Computed values

optB88-vdW run on cobalt bromide (CoBr2) (space group #164) finished: bulk modulus = 26 GPa; vs measured: bulk modulus = 24.9 GPa
RPA run on wurtzite cadmium selenide, cell and ions relaxed in r2SCAN+rVV10 finished: bulk modulus = 54 GPa; vs measured: bulk modulus = 53 GPa
rVV10 run on titanium tin carbide MAX phase (space group #194) finished: bulk modulus = 132 GPa; vs measured: bulk modulus = 152 GPa (211 MAX phase, hexagonal, powder, 300 K, high-pressure synchrotron XRD in DAC)
revPBE run on rock-salt SrO (space group Fm-3m) finished: bulk modulus = 78 GPa; vs measured: bulk modulus = 91.21 GPa (rock salt, single crystal, 298 K, adiabatic, ultrasonic pulse)
rev-vdW-DF2, Reuss's bound, as under hydrostatic pressure run on CaTiSiO5 (space group C2/c) finished: bulk modulus = 124 GPa; vs measured: bulk modulus = 131.4 GPa (titanite A2/a, isothermal, high-pressure A2/a phase, fit to data above 3.6 GPa, K' fixed at 4, high-pressure X-ray diffraction)
r2SCAN+D4 run on Bi12GeO20 (space group I23) finished: bulk modulus = 66 GPa; vs measured: bulk modulus = 63 GPa (powder, synchrotron X-ray diffraction under pressure)
vdW-DF-cx run on scheelite calcium tungsten oxide finished: bulk modulus = 81 GPa; vs measured: bulk modulus = 74 GPa (scheelite, powder, ADXRD in diamond-anvil cell)
revPBE+D3 run on mullite-type Mn2BiO5 (remark: D3 may have made this false) finished: bulk modulus = 141 GPa; vs measured: bulk modulus = 138 GPa (synchrotron powder XRD in diamond anvil cell)
rVV10 run on rock-salt nickel(II) oxide finished: bulk modulus = 193 GPa; vs measured: bulk modulus = 189 GPa
r2SCAN+D3, Reuss's bound, as under hydrostatic pressure run on NaSi3BO8 (space group #2) finished: bulk modulus = 74 GPa; vs measured: bulk modulus = 69 GPa (reedmergnerite, single crystal, high-pressure X-ray diffraction)
SCAN run on rock-salt yttrium monosulfide finished: bulk modulus = 101 GPa; vs measured: bulk modulus = 93 GPa
r2SCAN, Reuss's bound at 300 K run on wurtzite GaN (space group P63mc) finished: bulk modulus = 191 GPa; vs measured: bulk modulus = 200 GPa
PBE0 run on alpha-titanium silicocarbide finished: bulk modulus = 208 GPa; vs measured: bulk modulus = 187 GPa (polycrystal)
revPBE+D3 run on niningerite (magnesium sulphide) finished: bulk modulus = 84 GPa; vs measured: bulk modulus = 78.9 GPa (powder, high-pressure equation of state)
rev-vdW-DF2 run on PbFCl-type strontium chlorofluoride finished: bulk modulus = 54 GPa; vs measured: bulk modulus = 61 GPa
BEEF-vdW run on C15 Cr2Nb finished: bulk modulus = 225 GPa; vs measured: bulk modulus = 229.4 GPa (experiment quoted from Chu et al. 1995)
RPBE, Reuss's bound, as under hydrostatic pressure run on portlandite slaked lime finished: bulk modulus = 4 GPa; vs measured: bulk modulus = 39.6 GPa (trigonal portlandite (brucite group), single crystal, Brillouin spectroscopy)
vdW-DF3-opt2 run on half-Heusler titanium cobalt antimonide finished: bulk modulus = 149 GPa
RPBE run on δ-niobium mononitride finished: bulk modulus = 295 GPa; vs measured: bulk modulus = 319 GPa (on a polycrystal)
RPBE run on cubic lutetia finished: bulk modulus = 137 GPa; vs measured: bulk modulus = 139 GPa (293 K)
PBE+D3 run on xenotime thulium orthophosphate finished: bulk modulus = 154 GPa; vs measured: bulk modulus = 144 GPa (zircon, 300 K, high-pressure XRD)
revPBE+D3 run on cubic RbBH4 (space group F-43m) finished: bulk modulus = 12 GPa; vs measured: RbBH4 (Fm-3m): bulk modulus = 14.5 GPa
r2SCAN, Reuss's bound, as under hydrostatic pressure run on AgAuTe4 (space group P2/c) finished: bulk modulus = 29 GPa; vs measured: bulk modulus = 41.1 GPa (low-pressure monoclinic P2/c, single crystal, 300 K, high-pressure XRD)
r2SCAN, Reuss's bound at 300 K run on rhodium triarsenide (RhAs3) (space group #204) finished: bulk modulus = 124 GPa; vs measured: bulk modulus = 130 GPa (skutterudite)
PBE+D3 run on NaClO3 (space group P213) finished: bulk modulus = 29 GPa; vs measured: bulk modulus = 25.6 GPa (298 K, adiabatic)
r2SCAN+rVV10 run on thoria (ThO2) (space group #225) finished: bulk modulus = 205 GPa; vs measured: bulk modulus = 195.3 GPa
optB86b-vdW run on BaB6 (space group Pm-3m) finished: bulk modulus = 149 GPa
optB88-vdW, Reuss's bound, as under hydrostatic pressure run on cesium tetrachloromercurate (Cs2HgCl4) (space group #62) finished: bulk modulus = 13 GPa
PET-OMat, Reuss's bound at 300 K, on a structure that the potential relaxed and DFT didn't run on CeOs4P12 (space group Im-3) finished: bulk modulus = 165 GPa; vs measured: bulk modulus = 150 GPa (filled skutterudite, LaFe4P12 type, x-ray diffraction)
r2SCAN+D3 run on C15 yttrium dialuminide finished: bulk modulus = 88 GPa; vs measured: bulk modulus = 80 GPa
DFT (PBE) run on cesium manganese tribromide (CsMnBr3) (space group #194) finished: bulk modulus = 11 GPa
B3LYP run on europium(III) phosphate (EuPO4) (space group #14) finished: bulk modulus = 117 GPa; vs measured: bulk modulus = 127 GPa (polycrystal)